First-principles data

formula	symmetry	case	method	remark	result	experimental value
BaPbHfZrO6	Pmmm, no. 47	-	MACE-MPA-0 (machine-learned potential)	-	volume per atom 14.9 A^3/atom	-
NbTa5C6	P-3m1, no. 164	-	GGA-PBEsol	-	E_form -0.67 eV atom⁻¹	-
PtSi (platinum silicide)	Pm-3m, no. 221	P = 12 GPa	r²SCAN	-	volume per atom 13.5 A^3/atom	PtSi (Pnma) at ambient pressure: volume = 14.95 Å³/atom (diffraction)
Ca2LaCP	P4mm, no. 99	-	WC	-	volume per atom 24.6 A^3/atom	-
Cd2Mg3Se2Te3	Cm	-	revPBE	doubtful	hole effective mass mh* harmonically averaged over directions 0.391 m₀	-
Al2Te3 (aluminum telluride)	P-3m1, no. 164	under uniaxial strain of -2.4% in the [11-20] direction	PBE+D3(BJ)	-	volume per atom 26.4 A^3/atom	-
Cu2O	Pn-3m	-	GGA-PBEsol	without LO-TO splitting	ω_max(Γ) 654 cm^-1	highest zone-centre phonon = 79 meV, or 637 cm⁻¹ (Γ4- (Γ15-) mode)
InGaN2	P-4m2, no. 115	-	GGA-PBE	-	calculated minimum direct energy gap 0.342 eV	In0.5Ga0.5N (alloy, wurtzite, P63mc): band gap = 1.75 eV (film, 295 K, optical absorption)